## monoclinic BeN2Si in P21/m, monoclinic
DFT (PBE) results
calculated density: 3.09 g cm⁻³
cohesion energy: 5.50 eV atom⁻¹
observed: BeN2Si (wurtzite, P63mc): density 3.24 g/cm³ (calculated from lattice parameters, X-ray)

## monoclinic Br4CrLa2O2 in P21/m, monoclinic
r2SCAN+U results
formation energy: -2.52 eV atom⁻¹

## cubic CoGa8Mo in Pm-3m, cubic
r2SCAN meta-GGA results
cell volume per atom: 18.0 Å^3/atom

## tetragonal Cl6CuEuRb2 in I4/mmm, tetragonal
r2SCAN+rVV10 results
cell volume per atom: 27.6 Å^3/atom

## orthorhombic Au4In3Sn in Pmm2, orthorhombic
r2SCAN meta-GGA results
net magnetic moment μ: 0.00 μ_B/atom

## tetragonal Br3CsSr in I4/mcm, tetragonal
r2SCAN+rVV10 results
calculated density: 3.83 g cm⁻³
energy relative to the most stable decomposition products: 22 meV/atom
cohesion energy: 3.71 eV atom⁻¹

## tetragonal Cl6Cs2CuPb in I4/mmm, tetragonal
r2SCAN+rVV10 results
cell volume per atom: 28.2 Å^3/atom

## monoclinic H7NSi2 in P21, monoclinic
r2SCAN+D4 results
formation energy: -0.17 eV atom⁻¹

## monoclinic Cl4H2O2 in P21/c, monoclinic
PBE+D3 results
cell volume per atom: 20.2 Å^3/atom

## monoclinic Li3Si in Cm, monoclinic
DFT (PBE) results
net magnetic moment μ: 0.00 μ_B/atom

## monoclinic F4FeLi in P2/c, monoclinic
HSE06 hybrid DFT results
redshift of the HSE06 gap Eg upon FM alignment of the moments: 0.34 eV
HSE06 band gap Eg for ferromagnetic ordering: 5.02 eV

## NaAl3P2S2 in P-4m2
r2SCAN meta-GGA results
net magnetic moment μ: 0.00 μ_B/atom

## hexagonal AlV3Zr2 in P63/mmc, hexagonal
r2SCAN meta-GGA results
cell volume per atom: 17.5 Å^3/atom

## tetragonal Cu2Se2Tl in I4/mmm, tetragonal
r2SCAN meta-GGA results
formation energy: -0.32 eV atom⁻¹
observed: formation enthalpy -118.6 kJ/mol (298 K, EMF of cells with a Cu+ solid electrolyte)

## cubic GaLi2Mg in Fm-3m, cubic
r2SCAN meta-GGA results
calculated density: 2.74 g cm⁻³
energy relative to the most stable decomposition products: 45 meV/atom
cohesion energy: 2.13 eV atom⁻¹
total density of states (TDOS) at EF: 0.29 per eV per atom

## tetragonal BaC2O4 in I4/mcm, tetragonal
PBE0 results
net magnetic moment μ: 0.00 μ_B/atom

## trigonal Se2Zr in P-3m1, trigonal
HSE06+D3 results
cell volume per atom: 23.8 Å^3/atom

## cubic Nd4C6H3 in I-43d, cubic
r2SCAN+rVV10 results
cell volume per atom: 12.6 Å^3/atom

## monoclinic NOP in C2, monoclinic
DFT (PBE) results
calculated density: 1.81 g cm⁻³
energy relative to the most stable decomposition products: 19 meV/atom
cohesion energy: 5.04 eV atom⁻¹

## cubic CRh3Y in Pm-3m, cubic
DFT (PBE) results
cell volume per atom: 14.5 Å^3/atom

## Na3SbSe4 in P-43m
HSE06 hybrid DFT results
calculated Eg (direct): 1.98 eV

## K3AlF6 in Fm-3m
r2SCAN meta-GGA results
cell volume per atom: 15.6 Å^3/atom

## tetragonal Cl7Cs6F5Fe2 in P4/mmm, tetragonal
r2SCAN+U+rVV10 results
calculated density: 3.99 g cm⁻³
energy relative to the most stable decomposition products: 41 meV/atom

## rhombohedral B2BaO6Sn in R-3, rhombohedral
r2SCAN meta-GGA results
net magnetic moment μ: 0.00 μ_B/atom

## tetragonal Ge2Ni2U in I4/mmm, tetragonal
r2SCAN meta-GGA results
formation energy: -0.52 eV atom⁻¹

## rhombohedral CdLa2O6Th in R-3m, rhombohedral
HSE06 hybrid DFT results
cell volume per atom: 17.4 Å^3/atom

## U2MoB6 in Pbam, compare: elements
RPBE results
RPBE equilibrium volume: 10.93 Å^3/atom
RPBE formation energy: -0.580 eV atom⁻¹
maximum local magnetic moment (RPBE): 0.50 Bohr magnetons

## monoclinic LiO6SiV2 in C2, monoclinic
r2SCAN+U results
net magnetic moment μ: 0.00 μ_B/atom

## tetragonal Ce2N2Ni in I4/mmm, tetragonal
r2SCAN meta-GGA results
net magnetic moment μ: 0.03 μ_B/atom

## cubic CGeMn3 in Pm-3m, cubic
r2SCAN meta-GGA results
net magnetic moment μ: 0.00 μ_B/atom

## Li3AuO3 in C2/m
HSE06 hybrid DFT results
cell volume per atom: 10.9 Å^3/atom
observed: Li3AuO3 (P42/mnm): volume 10.60 Å³/atom (diffraction)

## trigonal GaInMnS4 in P3m1, trigonal
r2SCAN meta-GGA results
cell volume per atom: 22.1 Å^3/atom